First-principles data

GGA-PBEsol run on AgBSiO₄ (I4̄, no. 82) finished: formation energy per atom = -2.1 eV per atom
PET-OMAD-S (machine-learned potential) run on AlP (aluminum monophosphide) (P4₂/mnm, no. 136) finished: lowest zone-centre optic mode frequency (negative when imaginary) = 48.73 1/cm
r²SCAN run on KZrO₃ (C2/m, no. 12) finished: lowest zone-centre optic mode frequency (negative when imaginary) = 97.11 1/cm, mean clamped-ion dielectric constant = 3.641, long-wavelength index of refraction (isotropic average) = 1.908
GGA-PBEsol run on SrSi₂ (strontium disilicide) (R3̄m, no. 166) finished: formation energy per atom = -0.4 eV per atom; vs observed: SrSi2 (I41/amd): formation enthalpy -120.9 kJ/mol (298 K, Knudsen effusion mass spectrometry and weight loss)
LDA (VWN) run on VAu (P4/nmm), at 8 GPa finished: net magnetization = 0.1 μB per atom
TASK run on Zn₄SSe₂Te (R3m, no. 160) finished: hole effective mass (harmonic mean over directions) = 0.342 m₀
rev-vdW-DF2 run on HfSn₂Se₆ (R3̄, no. 148), uniaxial strain ε = +1.2% along [112̄0] finished: electronic DOS in a window of about ±0.2 eV centered on the Fermi energy = 0.282 states/eV per atom, strain energy = 0.985 meV atom⁻¹, uniaxial stress σ (positive in tension) = 0.821 GPa
SevenNet-l3i5+D3(BJ) (machine-learned potential) run on SnSe2 (C2221) finished: average volume per atom = 34 Å3/atom; vs observed: SnSe2 (P-3m1): volume 25.64 Å³/atom (diffraction)
PET-MAD-S 1.6+D3(BJ) (machine-learned potential) run on CaMgBiCl (R3̄m, no. 166) finished: formation energy per atom = -1.5 eV per atom
SevenNet-0 (machine-learned potential) run on Fe2Ni2Tl (R-3m) finished: average volume per atom = 14 Å3/atom
PET-MAD-S 1.6 (machine-learned potential) run on Ca₆STeSe₄ (C2/m, no. 12) finished: lowest zone-centre optic mode frequency (negative when imaginary) = 91.94 1/cm
GGA-PBEsol run on MoMn₂Si (Fm3̄m, no. 225) (remark: without LO-TO splitting) finished: top zone-centre optical mode = 339 1/cm
r²SCAN run on CsK₃SSe (R3m, no. 160) finished: mean clamped-ion dielectric constant = 3.098, long-wavelength index of refraction (isotropic average) = 1.760, optical birefringence (extraordinary minus ordinary) = -0.008
GGA-PBEsol run on Er₂SbSe (R3̄m, no. 166) finished: mass density = 8.359 g/cc, avg. NN distance r_NN = 2.966 Å, lattice constant a = 4.221 Å, lattice constant c = 20.68 Å, mean Er-site bond distance (CN = 6) = 2.985 Å
GGA-PBEsol run on TiWGe (I4mm, no. 107) finished: formation energy per atom = -0.3 eV per atom
PET-OMat-S (machine-learned potential) run on 9R-BaRuO3 (R-3m), -3.6% uniaxial strain along [11-20] finished: strain energy = 7.769 meV atom⁻¹, uniaxial stress σ (positive in tension) = -5.057 GPa
MACE-MPA-0 (machine-learned potential) run on Ag₂In₂Sb (P3̄m1, no. 164) finished: elastic stiffness constant C11 = 52.13 GPa, elastic stiffness constant C12 = 44.83 GPa, elastic stiffness constant C13 = 38.30 GPa, elastic stiffness constant C33 = 47.05 GPa, elastic stiffness constant C44 = 10.83 GPa
GGA-PBEsol run on Ta2ZrCN2 (Pm) finished: average volume per atom = 12 Å3/atom
GGA-PBEsol run on Be₄Se₃O (Amm2, no. 38) (remark: without LO-TO splitting) finished: top zone-centre optical mode = 650 1/cm
r2SCAN+rVV10 run on YNi₂B₂C (yttrium nickel borocarbide) (I4/mmm, no. 139), +2.4% equibiaxial strain in (100) finished: calculated electronic band gap = 0.0 eV; vs observed: unstrained YNi2B2C (I4/mmm): band gap 0 eV (a metal, no gap)
r²SCAN run on Ca₄AlCo₃O₁₀ (Cm, no. 8) finished: electronic DOS in a window of about ±0.4 eV centered on the Fermi energy = 0.221 states/eV per atom, spin polarisation of the electronic states near the Fermi level = -46.59 %, largest on-site spin moment = 2.804 Bohr magnetons, excess enthalpy over a mechanical mixture of Ima2 Ca₂Al₂O₅ and Ima2 Ca₂Co₂O₅ = 3.146 meV atom⁻¹
r²SCAN run on Ti₂AgAl₃ (Cmmm, no. 65), +1.5% equibiaxial strain in (010) (remark: without LO-TO splitting) finished: top zone-centre optical mode = 325 1/cm
HSE run on In₄AuSb₅ (R3m, no. 160) finished: electronic DOS in a window of about ±0.2 eV centered on the Fermi energy = 0.340 states/eV per atom
HSE run on InAl2GaBAs5 (Cm) finished: average volume per atom = 22 Å3/atom